Calculated properties

Task: estimate the HSE12+SOC result for a (10-10)-oriented surface of hexagonal lead monoselenide [P63/mmc] (d_slab = 10.9 Å).
Answer: calculated band-gap energy 0.55 eV
Measurements on bulk PbSe (Fm-3m) find a band gap of 0.27 eV (powder, diffuse reflectance).

Q: What does HSE12s give for a sheet of VSn2Se6 [R-3] (2 layers) (remark: not the ground state; doubtful)?
A: The calculated band-gap energy is 0.00 eV.

Task: estimate the HSE06 result for orthorhombic Mg2Ir2Al [Immm].
Answer: calculated band-gap energy 0.00 eV

Q: What does WC give for a (001)-oriented surface of orthorhombic titanium(IV) oxide [Pnma] (d_slab = 18.1 Å)?
A: The calculated band-gap energy is 2.48 eV.
When TiO2 (TiO2(B)) is measured, the band gap is 3.0 eV (n-type).

Task: estimate the HSE06 result for a (100)-oriented surface of orthorhombic Mg5In [Amm2] (d_slab = 8.1 Å).
Answer: calculated band-gap energy 0.00 eV

Q: What does HSE06 give for a (100) slab of ZrTiAg (thickness ~9 Å, Cu replacing the outermost Ag atoms)?
A: The calculated band-gap energy is 0.00 eV.

Q: What does HSE06+D3 give for monoclinic AuPS2 [Pm]?
A: The calculated band-gap energy is 1.55 eV.

Task: estimate the PBE0 result for triclinic Zr2PdS6 [P-1].
Answer: calculated band-gap energy 1.92 eV

Q: What does PBEsol give for a (11-20) film of BaSrCu2Si2 (about 8 Å thick, with La for the outermost Ba)?
A: The calculated band-gap energy is 0.00 eV.

Q: What does HSE06 give for a (110)-oriented surface of orthorhombic Zn3In [Cmcm] (d_slab = 9.7 Å)?
A: The calculated band-gap energy is 0.00 eV.

Q: What does r²SCAN give for a (100)-oriented surface of orthorhombic La3AlO [Cmcm] (d_slab = 5.7 Å)?
A: The calculated band-gap energy is 0.00 eV.

Task: estimate the HSEsol+SOC result for tetragonal ordered In0.4Ga0.6P [I-4m2].
Answer: calculated band-gap energy 1.81 eV
Experimentally, In0.4Ga0.6P (alloy, F-43m) has an optical gap of 1.85 eV (continuous film 3-3.5 nm thick on GaP(111), made by In ion implantation and annealing, optical absorption edge extrapolation).

Q: What does optPBE-vdW give for a (101)-oriented surface of tetragonal TiNi2Si3 [I4/mmm] (d_slab = 11.0 Å)?
A: The calculated band-gap energy is 0.00 eV.

Q: What does MS-B86bl give for tetragonal MgHf4N5 [I4/m]?
A: The calculated band-gap energy is 0.00 eV.

Task: estimate the HSE06 result for monoclinic Pb2HgS3 [C2/m].
Answer: calculated band-gap energy 1.17 eV

Q: What does HSE12 give for a (100)-oriented surface of tetragonal WRu3 [I4/mmm] (d_slab = 3.8 Å)?
A: The calculated band-gap energy is 0.00 eV.

Q: What does r²SCAN+rVV10 give for rhombohedral Ni3AuSn6 [R-3m]?
A: The calculated band-gap energy is 0.00 eV.

Task: estimate the HISS result for a (10-10)-oriented surface of trigonal HfZr2Ru3 [P-3m1] (d_slab = 3.9 Å).
Answer: calculated band-gap energy 0.00 eV

Task: estimate the HSE06 result for a (100)-oriented surface of tetragonal Mg2CdZn2Te5 [I-4m2] (d_slab = 8.9 Å).
Answer: calculated band-gap energy 2.65 eV

Task: estimate the mBEEF result for La6InPb2 [P-62m].
Answer: calculated band-gap energy 0.00 eV

Task: estimate the r²SCAN+SOC result for a (100)-oriented surface of orthorhombic ordered PtGe0.5Sn0.5 [Pmmn] (d_slab = 7.9 Å).
Answer: calculated band-gap energy 0.00 eV

Q: What does HISS give for a (010)-oriented surface of α-lithium azide (d_slab = 6.6 Å)?
A: The calculated band-gap energy is 6.11 eV.

Q: What does HSEsol give for a (11-20)-oriented surface of trigonal Eu2H3Br [P-3m1] (d_slab = 7.9 Å)?
A: The calculated band-gap energy is 1.60 eV.

Task: estimate the LDA result for a (100)-oriented surface of tetragonal Cs2MgBr4 [I4/mmm] (d_slab = 5.4 Å).
Answer: calculated band-gap energy 3.74 eV

Q: What does HSE06 give for a (010)-oriented surface of orthorhombic ordered In0.5Al0.5N [Pna21] (d_slab = 16.6 Å)?
A: The calculated band-gap energy is 2.55 eV.
When In0.5Al0.5N (alloy, wurtzite, P63mc) is measured, the optical gap is 2.56 eV (film, sputtered on sapphire, degenerate n-type 10^20-10^21 cm-3, Burstein-Moss shifted).

Task: estimate the HSE06 result for a (110)-oriented surface of tetragonal Y4AgZn [P4/mmm] (d_slab = 7.5 Å).
Answer: calculated band-gap energy 0.00 eV

Q: What does r²SCAN+rVV10 give for MgGa2Te4 [R-3m]?
A: The calculated band-gap energy is 0.27 eV.

Q: What does rev-vdW-DF2 give for a (10-10)-oriented surface of trigonal Ru3CuAl2 [P-3m1] (d_slab = 7.3 Å)?
A: The calculated band-gap energy is 0.00 eV.

Task: estimate the BEEF-vdW result for a (001)-oriented surface of monoclinic Tl2HgBr4 [C2/m] (d_slab = 7.4 Å).
Answer: calculated band-gap energy 2.50 eV

Task: estimate the rev-vdW-DF2 result for a two-dimensional crystal of hexagonal germanium(II) iodide [P63mc] (1 layer thick).
Answer: calculated band-gap energy 2.28 eV
Measurements on bulk GeI2 (P-3m1) find a band gap of 2.59 eV (optical measurement).

Task: estimate the HSE06 result for a (10-10)-oriented surface of rhombohedral Pb4S2SeTe [R-3m] (d_slab = 6.2 Å).
Answer: calculated band-gap energy 0.80 eV

Task: estimate the HSE06 result for a (110)-oriented surface of orthorhombic Ni5Ge [Cmme] (d_slab = 8.1 Å).
Answer: calculated band-gap energy 0.00 eV